First-principles data

Experimentally, unstrained CuScO2 (phase not stated) has an optical gap of 3.3 eV. GLLB-SC predicts that hexagonal delafossite CuScO2 (-0.75% axial strain in the [0001] direction) has a theoretical VBM–CBM gap of 4.46 eV.

MACE-MPA-0 (machine-learned potential) gives Cu3HgS3Te in P3m1 a C44 of 12.75 GPa, a Poisson's ratio from the Hill-averaged bulk and shear moduli of 0.385, a vL (polycrystal) of 3.655 km s⁻¹, a transverse wave speed cT in a polycrystalline solid of 1.578 km s⁻¹ and a Debye characteristic temperature from elastic data of 190.5 K.

As measured, Rb2O (Fm-3m) has a volume of 25.52 Å³/atom (diffraction). DFT-HSE06 predicts that antifluorite Rb2O in Fm-3m has a mean atomic volume of 25.9 A^3/atom.

DFT-r2SCAN gives Y3Ru2Zn4 in C2/m an average first-shell bond length around the Y site of 3.075 Å.

rev-vdW-DF2 predicts that ordered CoCl0.5I2.5 in Amm2 (remark: doubtful) has a hole eff. mass (directional harmonic avg.) of 2.197 m0.

As measured, Bi2Se2Te (alloy, R-3m) has a band gap of 0.25 eV (ARPES at 10-80 K). HISS+SOC predicts that tetradymite-type Bi2Se2Te has a theoretical VBM–CBM gap of 0.23 eV.

rVV10 gives W3VSe5Te3 in P3m1 a ΔHf of -0.15 eV/atom.

r²SCAN+SOC predicts that Cu2Au3 in R-3m has a DOS within ~0.2 eV of EF of 0.291 states/eV per atom.

DFT-r2SCAN predicts that Al5PtCo4 in P4/mmm ((001) plane strained biaxially by +1.6%) has a DOS within ~0.2 eV of EF of 0.416 states/eV per atom, a strain-induced change in total energy of 5.539 meV/atom and an average in-plane stress (tensile positive) of 4.433 GPa.

PET-MAD-S 1.6 (machine-learned potential) predicts that PbHgZnTe3 in I4mm (at 3 GPa) has a mean atomic volume of 27.6 A^3/atom.

DFT-PBEsol predicts that Ga4Fe5Mn in P4/mmm has a mean atomic volume of 11.6 A^3/atom.

DFT-r2SCAN gives AsOF in Cc a hole eff. mass (directional harmonic avg.) of 1.692 m0.